{"formula": "TiPt6Al", "sg": "Fm-3m", "xc": "DFT (r2SCAN)", "ρ_calc [g/cm3]": 17.37, "formation energy with respect to competing phases [meV/atom]": 21, "cohesive energy per atom [eV/atom]": 6.12, "DOS at the Fermi level [per eV per atom]": 0.46}
{"formula": "CsCu2P", "sg": "I41/amd", "xc": "hybrid DFT (HSE06)", "theoretical min. direct gap [eV]": 1.84, "theoretical fundamental gap including spin–orbit effects [eV]": 1.82}
{"formula": "orthorhombic RbSe4", "sg": "Pbcm", "xc": "diffusion Monte Carlo on cohesion (with LDA's fixed nodes, against r²SCAN+rVV10)", "cohesive energy correction ΔE_coh from diffusion quantum Monte Carlo [eV/atom]": -0.15}
{"formula": "tetragonal MgAl2S4 (magnesium thioaluminate)", "sg": "I-4", "expt.": "MgAl2S4 (Pnma): volume 19.10 Å³/atom (diffraction)", "xc": "r²SCAN+rVV10", "volume per atom [Å³/atom]": 22}